Computed values

PW91 gives tetragonal Cu2CdSiSe4 [I-4, #82] (uniaxial strain ε = +1.5% along [001]) a calculated minimum direct band gap of 0.440 eV. PET-MAD-S 1.6 (machine-learned potential) predicts that monoclinic InAl2AsP2 [Cm, #8] has an incompressibility of 69 GPa. PBEsol predicts that tetragonal CdZnTe2 [P-4m2, #115] ((110) plane strained biaxially by +2.4%, remaining dimensions unchanged) has a lowest ω_opt(Γ) (< 0 if imaginary) of 45.70 1/cm. PBEsol predicts that CuAu-ordered InGaSb2 [P-4m2] (+1.6% uniaxial strain along [100], other dimensions held) has an avg. NN distance r_NN of 2.719 Å, a shortest bond length from Ga to its first coordination sphere of 2.684 Å and a maximum first-shell Ga–neighbour separation r_max of 2.698 Å. PBEsol gives Laves phase CsBi2 [Fd-3m] an atomic volume of 37.3 Å³ per atom. LDA predicts that spinel cadmium thioaluminate [Fd-3m, #227] has a hole effective mass m_h* harmonically averaged over directions of 0.646 m0. PBEsol gives cubic silver metaphosphate [Fd-3m, #227] (remark: doubtful) a hole effective mass m_h* harmonically averaged over directions of 1.541 m0. PBE gives a freestanding sheet of CdPbO2 a lowest ω_opt(Γ) (< 0 if imaginary) of 100.4 1/cm. PBEsol gives tetragonal BaAg2O2 [I4_1/amd, #141] ((110) plane strained biaxially by +1%, remaining dimensions unchanged) (remark: doubtful: the differences between the cells may be largely numerical noise or rounding) a hole effective mass m_h* harmonically averaged over directions of 0.581 m0. PBEsol predicts that monoclinic WTi3Si4 [Pm, #6] (uniaxial strain ε = -0.5% along [100]) has a maximum first-shell Si–neighbour separation r_max of 2.716 Å and an average Poisson strain of 0.137 %. When HfSe2 (P-3m1) is measured, the smallest direct gap is 2.02 eV (1T, reflectivity). HSE06 predicts that CdI2-type hafnium diselenide has a calculated minimum direct band gap of 2.171 eV. PW91 gives rhombohedral sodium niobate [R3m, #160] ((0001) plane strained biaxially by +1.5%, remaining dimensions unchanged) an E_strain of 5.695 meV per atom and a mean in-plane normal stress in the tension-positive convention of 4.627 GPa. PBEsol gives Mo2Si5C7 [R3m] (+2% biaxial strain in the (0001) plane) an electronic density of states near the Fermi level (within about 0.4 eV) of 0.261 states/eV per atom, an E_strain of 11.91 meV per atom and a mean in-plane normal stress in the tension-positive convention of 8.535 GPa. PBE+D3(BJ) predicts that Sn4S5Se3 [Pm] has an enthalpy of formation of -0.46 eV/atom. PBE+D3(BJ) predicts that a freestanding sheet of Sn3MgO4 (remark: doubtful) has a conduction band minimum below the vacuum level of 2.07 eV. rev-vdW-DF2 gives tetragonal SbAlO3 [P4mm, #99] (under 0.5 GPa) a dilatation ΔV/V of -0.469 %. MACE-MPA-0 (machine-learned potential) gives NbVN2 [Pmmn] an atomic volume of 9.8 Å³ per atom. PBE predicts that rhombohedral Mg6ZnO7 [R-3m, #166] has an average electron effective mass of 0.42 m0. MACE-MPA-0 (machine-learned potential) predicts that cubic Ni2Co21B6 [Fm-3m, #225] has an atomic volume of 9.8 Å³ per atom. MACE-MPA-0 (machine-learned potential) gives orthorhombic Ca2BiNbO6 [Pmm2, #25] an atomic volume of 17.3 Å³ per atom. r2SCAN+rVV10 gives Pb2SnTiO6 [P4/mmm] an enthalpy of formation of -2.18 eV/atom. MACE-MPA-0 (machine-learned potential) predicts that TiVO4 [P21/m] (-4.5% biaxial strain in the (100) plane, other dimensions held) has an E_strain of 33.35 meV per atom and a mean in-plane normal stress in the tension-positive convention of -6.463 GPa. PET-OMat-S (machine-learned potential) gives orthorhombic MnFeP2 [Pmn2_1, #31] an enthalpy of formation of -0.63 eV/atom. LDA gives beta-quartz GeO2 [P6222] an average electron effective mass of 0.40 m0.